With GGA-PBEsol, we obtain for Ca2ZrS2Se2 [I4/mmm] (at 1 GPa) a volume of 25 Å³ per atom.
With HSE12s, we obtain for Gd2BiO2 [I4/mmm] (+2% biaxial strain in the (001) plane) a volume of 22 Å³ per atom.
With GGA-PBEsol, we obtain for MgZrFeGe$_2$ [C2/m] a volume of 16 Å³ per atom.
Experimentally, MgMoO4 (C2/m) has a volume of 13.23 Å³/atom (293 K, diffraction). With HSE06, we obtain for β-MgMoO$_4$ [C2/m] a volume of 13 Å³ per atom.
Calculations on TiPt$_2$Se$_6$ [C2/m] with rev-vdW-DF2 yield a volume of 22 Å³ per atom.
With HSE06, we obtain for ordered Ga$_{0.5}$In$_{0.5}$P$_{0.5}$As$_{0.5}$ [Ima2] a volume of 24 Å³ per atom.
With HSE06+D3(BJ), we obtain for C$_{10}$H$_6$As$_4$O$_4$ [Fmmm] a volume of 14 Å³ per atom.
With GGA-PBEsol, we obtain for ScPdAs$_2$ [P4/nmm] a volume of 17 Å³ per atom.